{"formula": "MgSmPd4In2", "sg": "R-3m", "xc": "MACE-MPA-0 (machine-learned potential)", "volume [Å³ per atom]": 18.8}
{"formula": "Al3GaSe6", "sg": "Cm, No. 8", "xc": "DFT-PBEsol", "volume [Å³ per atom]": 27.3}
{"formula": "HgMg4S5", "sg": "I-4, No. 82", "xc": "DFT-HSE06", "volume [Å³ per atom]": 23.2}
{"formula": "CrPd5Te", "sg": "P4/mmm", "xc": "DFT-PBEsol", "volume [Å³ per atom]": 16.4}
{"formula": "Ta2WMoCo8", "sg": "P3m1, No. 156", "xc": "DFT-HSE06", "remark": "doubtful", "volume [Å³ per atom]": 13.0}
{"formula": "Ni2PdIn2", "sg": "P3m1", "xc": "DFT-r2SCAN", "volume [Å³ per atom]": 16.4}
{"formula": "NaCl-type tin monosulfide", "xc": "DFT-r2SCAN", "volume [Å³ per atom]": 24.5, "experiment": "volume 24.39 Å³/atom (diffraction)"}
{"formula": "β-ditantalum nitride", "xc": "r2SCAN+SOC", "volume [Å³ per atom]": 13.3}
{"formula": "BeCAs2", "sg": "I-42d", "xc": "DFT (LDA)", "volume [Å³ per atom]": 14.8}
{"formula": "tin monoselenide", "sg": "R-3m, No. 166", "xc": "optPBE-vdW", "volume [Å³ per atom]": 31.0, "experiment": "SnSe (Fm-3m): volume 27.27 Å³/atom (diffraction)"}
{"formula": "Mg2Hg3SSe4", "sg": "R3m, No. 160", "xc": "DFT-PBEsol", "volume [Å³ per atom]": 27.1}
{"formula": "carbon disulfide", "sg": "P42/mnm, No. 136", "xc": "rVV10", "volume [Å³ per atom]": 25.8}